DFT results

Compound	Symmetry	System	Functional	Volume [Å³ per atom]	experimental value
rock-salt PbTe	Fm-3m	+3.6% uniaxial strain along [111]	LDA	33	unstrained PbTe (Fm-3m): volume = 33.60 Å³/atom (diffraction)
orthorhombic Ir3AlTa	Cmcm, orthorhombic	-	HSE06	15	-